TiNBr in R$\bar{3}$m | DFT-LDA | volume per atom 15 Å^3/atom [measured: TiNBr (Pmmn): volume = 18.26 Å³/atom (diffraction)]
PbZn$_{2}$STe$_{2}$ in Imm2 | DFT (PBEsol) | volume per atom 30 Å^3/atom
KLaI$_{4}$ in P4/mmm | LDA+SOC | volume per atom 39 Å^3/atom
FePtPd$_{3}$Ir$_{3}$ in Pmm2 | SevenNet-0 (machine-learned potential) | volume per atom 15 Å^3/atom
RhIn$_{2}$ in Fm$\bar{3}$m | r2SCAN meta-GGA | volume per atom 21 Å^3/atom
InBi in P4/mmm | DFT (PBEsol) | volume per atom 29 Å^3/atom [measured: InBi (P4/nmm): volume = 29.88 Å³/atom (diffraction)]
CsRb3Cd4O2Se4 in P1 | DFT (PBEsol) | volume per atom 27 Å^3/atom
C$_{6}$H$_{8}$N$_{2}$O$_{2}$ in P2$_{1}$/c, at a pressure of 4.5 GPa | rVV10 | volume per atom 7 Å^3/atom [measured: C6H8N2O2 (P21/c) at ambient pressure: volume = 9.13 Å³/atom (100 K, diffraction)]
NaBaCdBi in F$\bar{4}$3m | r2SCAN meta-GGA (remark: doubtful: two programs disagree under PBEsol) | volume per atom 34 Å^3/atom
La$_{2}$Ir$_{3}$CuGa$_{4}$ in P$\bar{4}$m2 | PET-OMat-S (machine-learned potential) | volume per atom 19 Å^3/atom
Ge3S2Te4 in P3m1, at 1 GPa | rev-vdW-DF2 | volume per atom 24 Å^3/atom
ordered Mg$_{0.5}$Hg$_{0.5}$Te in Pmn2$_{1}$ | HSE06 hybrid DFT | volume per atom 35 Å^3/atom
cubic V$_{4}$GaS$_{8}$, (001) in-plane biaxial strain of +0.75% | DFT (PBEsol) | volume per atom 17 Å^3/atom [measured: unstrained V4GaS8 (F-43m): volume = 17.34 Å³/atom (diffraction)]
cubic ZrO$_{2}$ in Fm$\bar{3}$m | r2SCAN meta-GGA | volume per atom 11 Å^3/atom [measured: volume = 11.34 Å³/atom (diffraction)]
HfSn$_{2}$Se$_{6}$ in C2/m | rev-vdW-DF2 | volume per atom 26 Å^3/atom
KNaCdSnS$_{4}$ in I$\bar{4}$, I$\bar{4}$-ordered, unlike-pair fraction 100% | DFT (PBEsol) | volume per atom 26 Å^3/atom
MgVBr$_{6}$ in R$\bar{3}$, (0001) in-plane biaxial strain of +1.5% | r2SCAN meta-GGA | volume per atom 27 Å^3/atom
C4H16B5NO11 in P1 | r2SCAN+D3(BJ) (remark: doubtful: the cell isn't fully relaxed) | volume per atom 9 Å^3/atom [measured: volume = 9.50 Å³/atom (120 K, diffraction)]
ScCoC$_{2}$ in P4/nmm | MACE-MPA-0 (machine-learned potential) | volume per atom 10 Å^3/atom
rock-salt InN in Fm-3m, at 1 GPa | DFT (PBEsol) | volume per atom 13 Å^3/atom [measured: InN (P63mc) at ambient pressure: volume = 15.39 Å³/atom (diffraction)]
CdSc$_{4}$Ir$_{2}$ in R$\bar{3}$m | DFT (PBEsol) | volume per atom 19 Å^3/atom
La$_{12}$Zn$_{3}$Al in P4/mmm | DFT (PBEsol) | volume per atom 29 Å^3/atom
BaAg$_{2}$GeSe$_{2}$Te$_{2}$ in Fmm2 | r2SCAN meta-GGA | volume per atom 30 Å^3/atom
Li$_{2}$BaCrO$_{4}$ in I$\bar{4}$2m | SevenNet-l3i5 (machine-learned potential) | volume per atom 13 Å^3/atom
CoNiSi in Pnma | MACE-MPA-0 (machine-learned potential) | volume per atom 11 Å^3/atom
BePb5S4Te2 in P3m1 | PET-MAD-S 1.6 (machine-learned potential) | volume per atom 34 Å^3/atom
BaCu$_{2}$O$_{2}$ in I4$_{1}$/amd, [001] axis strained uniaxially by +3% | rigid-ion Morse (force field) (remark: doubtful: it relaxed to a cell whose proportions differ from the given one's by over 8%) | volume per atom 16 Å^3/atom [measured: unstrained BaCu2O2 (I41/amd): volume = 16.48 Å³/atom (diffraction)]
Ti$_{6}$InSn in Pmm2 | PET-OMAD-S (machine-learned potential) | volume per atom 17 Å^3/atom
Sc$_{2}$FeGa$_{4}$Ge$_{2}$ in I4/mmm | GAM | volume per atom 17 Å^3/atom
Ni2Se in Cmcm, +2% uniaxial strain along [001] | rVV10 | volume per atom 16 Å^3/atom
MoNi$_{5}$ in P$\bar{6}$2m, at a pressure of 10 GPa | EAM (force field) | volume per atom 11 Å^3/atom
Li2ZnTi3O8 in P213 | r2SCAN meta-GGA | volume per atom 10 Å^3/atom